Simulation summary

Compound & Space group & Case & lab value & Functional & Remark & Result \\
\hline
ScLiSn & F-43m & neutral Sc_Sn center, supercell size: 24 atoms, reference: pure elements & - & TPSS & doubtful: it includes the strain energy of another functional's geometry & formation energy 4.17 eV \\
In & P63/mmc & Sn substituting for In (site 2 of 2), 25% Sn & - & PBE & - & N(E) within ~0.4 eV of EF 0.478 states/eV per atom \\
ordered SrTe0.75S0.25 & Pm-3m & - & - & PBEsol & - & ΔEf -1.79 eV per atom \\
Sn2Pb3Si3 & P3m1 & (11-20) face, slab thickness = 4.4 Å & - & PBEsol & doubtful: it includes the strain energy of another functional's geometry & γ_surf 0.38 J m-2 \\
ScZrGa2 & Pmmm & (110) face, slab thickness = 9.6 Å & - & PBEsol & - & average nearest-neighbor distance ⟨dNN⟩ 2.841 Å; geometric slab thickness excluding atomic radii 7.409 Å; shortest interatomic distance d_min 2.809 Å \\
TiCo & Pm-3m & (110) face, slab thickness = 16.6 Å & - & PBEsol & doubtful & N(E) within ~0.2 eV of EF 0.958 states/eV per atom; largest atomic spin magnetic moment 0.690 μB \\
BiSbSeTe2 & R3m & sheet, 3 layers & - & PET-MAD-S 1.6+D3(BJ) (machine-learned potential) & - & cleavage energy 0.36 J m-2 \\
NaCrSe2 & - & slab cut parallel to the (11-20) plane, around 8 Å in thickness, indices relative to the ordered structure's axes, outermost Na exchanged for Ag & - & HSE06 & - & computed band gap Eg 0.89 eV \\
GaAl2N3 & Pm & - & GaAl2N3 (alloy, P63mc): band gap 4.87 eV (film, optical transmittance and reflectance) & PBE & - & computed band gap Eg 2.99 eV \\
CoNiCu2Al6 & P3m1 & (11-20) surface, 8.1 Å film & - & PET-OMat-S (machine-learned potential) & - & γ_surf 1.47 J m-2 \\
cubic Laves phase SrPd2 & Fd-3m & - & - & PET-OMat-S (machine-learned potential) & - & ΔEf -0.64 eV per atom \\
GaAlP2 & Pmn21 & (100) surface, 7.7 Å film & - & HSE06@PBE & - & ionization potential (IP) 6.16 eV \\
Ge2SbAuTe5 & P3m1 & (11-20) face, slab thickness = 6.4 Å & - & LDA & - & WF 4.70 eV \\
ordered PbSe0.5Te0.5 & R-3m & neutral O_i center, supercell size: 28 atoms, reference: pure elements & - & MACE-MPA-0 (machine-learned potential) & - & formation energy -0.74 eV \\
low cristobalite (SiO2) & - & B_Si center, doped with 25% boron & undoped SiO2 (quartz, P3121): band gap 9.0 eV (approximate) & PBE0 & - & computed largest energy gap near the Fermi level 6.197 eV; computed HOMO-LUMO energy gap ΔEHL 1.370 eV; total spin moment per cell 1 μB; largest atomic spin magnetic moment 0.227 μB \\
Ti2GeO6 & C222 & - & - & HSE06 & doubtful: it includes the strain energy of another functional's geometry & enthalpy of mixing ΔH_mix from the P6222 end members TiO2 and GeO2 -19.00 meV/atom \\